HSE06@PBE gives Ga3AlPAs3 in Amm2 (-0.8% uniaxial strain along [010]) a calculated direct gap E_g,dir of 1.436 eV.
DFT-LDA gives Mg2SSe in P-4m2, tetragonal (-2% biaxial strain in the (001) plane) a calculated direct gap E_g,dir of 2.606 eV.
HSE06@PBE predicts that SnGeSi2O8 in C2, monoclinic (+3% biaxial strain in the (001) plane) has a calculated direct gap E_g,dir of 5.137 eV.
optB88-vdW gives BaSrTi2O6 in P4/mmm (+0.5% uniaxial strain along [001]) a calculated direct gap E_g,dir of 2.006 eV. When BaSrTi2O6 (alloy, Pm-3m) is measured, the smallest direct gap is 3.96 eV (film, optical transmittance).
PBE0 gives HfSnS2Se2 in P3m1, trigonal (-2.4% biaxial strain in the (0001) plane) a calculated direct gap E_g,dir of 2.555 eV.
HSE06@PBE predicts that Ag5Cl3I2 in Immm, orthorhombic (+3% biaxial strain in the (001) plane) has a calculated direct gap E_g,dir of 1.772 eV.
HSE06@PBE predicts that bridgmanite (MgSiO3) has a calculated direct gap E_g,dir of 7.917 eV. In experiments on MgSiO3 (enstatite, Pbca), the band gap is 8.8 eV (300 K, normal-incidence specular reflectance).
HSE gives hexagonal Ge2Sb2Te5 in P-3m1 (-1% biaxial strain in the (0001) plane) a calculated direct gap E_g,dir of 0.531 eV. When unstrained Ge2Sb2Te5 (hexagonal, P-3m1) is measured, the optical gap is 0.5 eV.
GGA-PBE predicts that AgBiOTe in P4/nmm (+2.25% shear strain between [100] and [001]) has a calculated direct gap E_g,dir of 0.556 eV.
GW (G₀W₀@PBE) gives LiBr in Fm-3m, cubic (on the lattice of LiCl) a calculated direct gap E_g,dir of 8.310 eV. In the lab, unstrained LiBr (NaCl structure, Fm-3m) shows a band gap of 7.95 eV.
PBE+D3 predicts that In3AlN4 in P3m1, trigonal has a calculated direct gap E_g,dir of 0.230 eV.
mBJ predicts that Pb2HfTiO6 in Imm2, orthorhombic has a calculated direct gap E_g,dir of 3.448 eV.
HSE06@PBE predicts that Na2ZnBr4 in Pnma, orthorhombic (-2.25% biaxial strain in the (001) plane) has a calculated direct gap E_g,dir of 4.977 eV.
GW (G₀W₀@LDA) predicts that tetragonal BaTiO3 in P4mm, tetragonal (-2% uniaxial strain along [001]) has a calculated direct gap E_g,dir of 3.839 eV. In the lab, unstrained BaTiO3 (P4mm) shows a smallest direct gap of 3.05 eV (298 K, optical absorption).
r²SCAN predicts that Zn3CdS3Se in Amm2 has a calculated direct gap E_g,dir of 1.609 eV.
r²SCAN gives LaYAl2O6 in P4/mmm a calculated direct gap E_g,dir of 4.045 eV.
DFT-LDA gives HgZn3S4 in P3m1 a calculated direct gap E_g,dir of 0.715 eV.
HSE03 gives LiBaLuTeO6 in F-43m, cubic a calculated direct gap E_g,dir of 4.226 eV.
GGA-PBE predicts that SnGe2STe2 in Cm (+2% uniaxial strain along [010], other dimensions held) has a calculated direct gap E_g,dir of 0.639 eV.
TPSS gives CdZn3Te4 in P-43m, cubic a calculated direct gap E_g,dir of 1.298 eV.
GLLB-SC gives a two-dimensional structure of Hf2Zr2Se3S5 (+3% biaxial strain in its plane) a calculated direct gap E_g,dir of 2.256 eV.
GW (G₀W₀@PBE) gives SrHfO3 in R3m (at 5 GPa) a calculated direct gap E_g,dir of 5.825 eV. Measurements on SrHfO3 (Pnma) find a band gap of 6.1 eV (film, spectroscopic ellipsometry).
PBE0@PBE gives anti-Ruddlesden-Popper Ca4Sb2O (-3% biaxial strain in the (001) plane, other dimensions held) a calculated direct gap E_g,dir of 2.551 eV.
GW (G₀W₀@PBE) gives cubic antiperovskite Na3OI (+2.4% biaxial strain in the (001) plane, other dimensions held) a calculated direct gap E_g,dir of 2.966 eV.
WC predicts that a two-dimensional structure of GeSe (+0.75% biaxial strain in its plane) has a calculated direct gap E_g,dir of 1.147 eV.
PBE0@PBE predicts that PbZnSSe in P3m1, trigonal (+1.5% uniaxial strain along [1-100]) (remark: doubtful: the step to a band edge, which was taken from another method's bands, may not hold here) has a calculated direct gap E_g,dir of 0.980 eV.
DFT-LDA gives Ge4SSe2Te in Pm, monoclinic (-2% uniaxial strain along [010]) a calculated direct gap E_g,dir of 0.768 eV.
WC gives Al2PSb in R3m a calculated direct gap E_g,dir of 0.329 eV.
GGA-PBEsol gives CuGaSi2O6 in C2/c, monoclinic a calculated direct gap E_g,dir of 2.195 eV.
PBE+D3(BJ) gives Zn2SnO4 in Pbam (+1% biaxial strain in the (001) plane, other dimensions held) a calculated direct gap E_g,dir of 1.314 eV.
GW (G₀W₀@PBE) gives SrHF in F-43m a calculated direct gap E_g,dir of 7.724 eV.
HSE gives YSc2InN4 in P4mm, tetragonal (at 5 GPa) a calculated direct gap E_g,dir of 1.420 eV.